First-principles data

| Crystal | Symmetry | System | Method | Remark | Result | measured |
|---|---|---|---|---|---|---|
| D022 TaAl3 | I4/mmm | -1% uniaxial strain along [001] | PET-OMat-S (machine-learned potential) | - | volume 15.9 Å³/atom | unstrained TaAl3 (I4/mmm): volume = 15.75 Å³/atom (293 K, diffraction) |
| LaInS3 | P3m1 | - | PET-OMat-S (machine-learned potential) | - | volume 28.4 Å³/atom | - |
| Ge3C2 | Cm, #8 | +0.75% equibiaxial strain in (001) | PBE | - | lattice parameter a 19.60 Å; b-axis lattice constant 3.105 Å; c lattice constant 4.840 Å; density ρ 5.622 g cm⁻³; mean distance to the closest neighbouring atom 1.957 Å; minimum first-shell distance around C 1.498 Å | - |
| Cs3TiF7 | P4/mbm, #127 | -1.2% equibiaxial strain in (001) | PBE | doubtful | mh* (harmonic average over directions) 3.206 m₀ | - |
| WSeTe | P-6m2, #187 | - | rev-vdW-DF2 | - | volume 22.9 Å³/atom | - |
| Hf2SnS3Se3 | - | sheet | GLLB-SC | - | theoretical E_gap 1.25 eV | - |
| LuSbAs | C2 | +3% uniaxial strain along [010] | PBEsol | - | volume 23.3 Å³/atom | - |
| PtCoO2 | R-3m, #166 | - | revTPSS | doubtful | mean density of states in a window of roughly ±0.2 eV centred on EF 0.145 states/eV per atom | - |